{"compound": "In2ScAlN4", "space_group": "R3m, No. 160", "method": "GGA-PBEsol", "density [g/cm³]": 6.647, "mean distance to the nearest neighbour [Å]": 2.210, "lattice constant a [Å]": 3.163, "lattice constant c [Å]": 30.93, "mean distance from the In site to its 6 nearest neighbours [Å]": 2.294}
{"compound": "MgCd2S3", "space_group": "P63mc, No. 186", "system": "+1% biaxial strain in the (10-10) plane", "method": "GGA-PBE", "lattice constant c [Å]": 20.39, "density [g/cm³]": 3.776, "mean distance to the nearest neighbour [Å]": 2.523, "shortest distance from S to its first shell of neighbours [Å]": 2.480, "longest distance from S to its first shell of neighbours [Å]": 2.582, "strain normal to the (10-10) plane [%]": -1.038}
{"compound": "WVS4", "system": "two-dimensional structure", "method": "GGA-PBE", "density of states within about 0.2 eV of the Fermi level [states/eV per atom]": 0.497}
{"compound": "rutile-type IrO2", "system": "+0.5% biaxial strain in the (110) plane", "method": "LDA", "density of states within about 0.2 eV of the Fermi level [states/eV per atom]": 0.501}
{"compound": "ordered Ga0.8Al0.2N", "space_group": "I-4m2, No. 119", "method": "PET-MAD-S 1.6 (machine-learned potential)", "formation energy [eV per atom]": -0.87}
{"compound": "Ag2CO3", "space_group": "C2/m", "system": "at 7.5 GPa", "method": "HSE06@PBE", "theoretical band gap [eV]": 1.82, "experimental value": "Ag2CO3 (monoclinic, P21/m) at ambient pressure: band gap = 2.5 eV"}
{"compound": "Cu4In3GaO8", "space_group": "P2/m, No. 10", "system": "+1% uniaxial strain along [100]", "method": "HSE", "theoretical band gap [eV]": 1.74}
{"compound": "L12-ordered Fe3Pt", "method": "LDA", "remark": "doubtful", "volume [Å³ per atom]": 10.9, "experimental value": "volume = 12.97 Å³/atom (diffraction)"}
{"compound": "CrB-type CuZr", "method": "RPBE", "remark": "doubtful: it includes the strain energy of another functional's geometry", "formation energy [eV per atom]": -0.14}
{"compound": "wurtzite ZnS", "space_group": "P63mc, No. 186", "system": "-1.2% uniaxial strain along [11-20]", "method": "HSE06@PBE", "theoretical band gap [eV]": 3.43, "experimental value": "unstrained ZnS (2H, P63mc): band gap = 3.91 eV (2 K, gap at Gamma)"}
{"compound": "Ga3AlAs3Sb", "space_group": "Cm, No. 8", "system": "+1.6% uniaxial strain along [001]", "method": "GGA-PBEsol", "remark": "doubtful: the gap is so narrow that the bands may be inverted", "hole mass (harmonic mean over directions) [m_e]": 0.064}
{"compound": "FePd", "space_group": "R-3m, No. 166", "system": "-3% biaxial strain in the (10-10) plane", "method": "r²SCAN", "magnetic moment [μB per atom]": 1.68, "experimental value": "unstrained Fe0.5Pd0.5 (alloy, Fm-3m): saturation moment per atom = 1.604 μB"}
{"compound": "Pb2ZrTiO6", "space_group": "Pmm2, No. 25", "system": "started as Pmm2", "method": "GGA-PBE", "remark": "doubtful", "lattice constant c [Å]": 4.453}
{"compound": "γ-TaNO", "method": "GGA-PBEsol", "electron effective mass [electron masses]": 1.10}
{"compound": "CaMnF4", "space_group": "I4/mcm", "system": "-1.2% biaxial strain in the (001) plane", "method": "r²SCAN", "theoretical band gap [eV]": 3.31}
{"compound": "NaNbO3", "space_group": "R3m", "system": "+2.4% biaxial strain in the (0001) plane", "method": "GGA-PBE", "energy relative to the unstrained cell [meV/atom]": 10.86, "mean in-plane stress, positive in tension [GPa]": 5.590}
{"compound": "PtZnSb3", "space_group": "I4mm, No. 107", "method": "LDA (VWN)", "theoretical band gap [eV]": 0.00}
{"compound": "Co4Ni3Cu", "space_group": "Pmmm, No. 47", "method": "SevenNet-l3i5 (machine-learned potential)", "volume [Å³ per atom]": 11.0}
{"compound": "KSbO2S", "space_group": "P4mm", "method": "GGA-PBE", "volume [Å³ per atom]": 19.7}
{"compound": "Hg3Zn3S5Se", "space_group": "P3m1, No. 156", "method": "GGA-PBEsol", "density [g/cm³]": 6.303, "mean distance to the nearest neighbour [Å]": 2.387, "lattice constant a [Å]": 3.994, "lattice constant c [Å]": 19.78, "mean distance from the Hg site to its 4 nearest neighbours [Å]": 2.529}
{"compound": "VReSe2S2", "system": "two-dimensional structure, +1% uniaxial strain in its plane, at right angles to a shortest lattice vector, other dimensions held", "method": "PW91", "remark": "doubtful", "electron affinity [eV]": 4.32}
{"compound": "SnGeSi4", "space_group": "P3m1, No. 156", "system": "+1.5% uniaxial strain along [1-100]", "method": "MACE-MPA-0 (machine-learned potential)", "lowest optical phonon at the zone centre (negative if imaginary) [cm⁻¹]": 68.51}
{"compound": "CoS", "space_group": "P63/mmc, No. 194", "system": "at 7.5 GPa", "method": "PET-OMat-S (machine-learned potential)", "volume [Å³ per atom]": 12.0, "experimental value": "CoS (P63/mmc) at ambient pressure: volume = 12.66 Å³/atom (diffraction)"}
{"compound": "NaBiRu2O6", "space_group": "P4/mmm, No. 123", "method": "vdW-DF2", "volume [Å³ per atom]": 13.1}
{"compound": "K3NaCrCl6", "space_group": "R-3m, No. 166", "system": "at 2 GPa", "method": "r²SCAN", "density of states within about 0.4 eV of the Fermi level [states/eV per atom]": 0.231, "spin polarisation near the Fermi level [%]": 100, "largest spin moment on one atom [μB]": 3.764}
{"compound": "ordered InP0.8As0.2", "space_group": "R3m, No. 160", "system": "+1.5% biaxial strain in the (0001) plane", "method": "PBE+D3", "remark": "doubtful: the gap is so narrow that the bands may be crossed or inverted", "theoretical band gap [eV]": 0.10}
{"compound": "LiLaHfTiO6", "space_group": "F-43m, No. 216", "system": "at 10 GPa", "method": "GGA-PBEsol", "electron effective mass [electron masses]": 0.56}
{"compound": "Sr2TiSnO6", "space_group": "Fm-3m", "system": "-1% biaxial strain in the (001) plane", "method": "GGA-PBEsol", "volume [Å³ per atom]": 12.4}
{"compound": "FePt2Ni", "space_group": "P4/mmm", "system": "+2% uniaxial strain along [001]", "method": "EAM (force field)", "volume [Å³ per atom]": 12.8}
{"compound": "NbSn2SSe5", "system": "two-dimensional structure", "method": "GGA-PBE", "lattice constant a [Å]": 3.726, "lattice constant b [Å]": 20.24, "mean distance to the nearest neighbour [Å]": 2.609, "height between the outermost atoms [Å]": 3.387, "shortest distance from S to its first shell of neighbours [Å]": 2.600, "longest distance from S to its first shell of neighbours [Å]": 2.636}
{"compound": "SnSi2Ge3", "space_group": "C222, No. 21", "system": "-1% biaxial strain in the (001) plane", "method": "GGA-PBEsol", "longest distance from Ge to its first shell of neighbours [Å]": 2.586, "strain normal to the (001) plane [%]": 0.820}
{"compound": "HfZr3O8", "space_group": "P-4m2", "system": "-3% uniaxial strain along [110], other dimensions held", "method": "GGA-PBEsol", "mean distance to the nearest neighbour [Å]": 2.059, "shortest distance from O to its first shell of neighbours [Å]": 2.054, "longest distance from O to its first shell of neighbours [Å]": 2.061}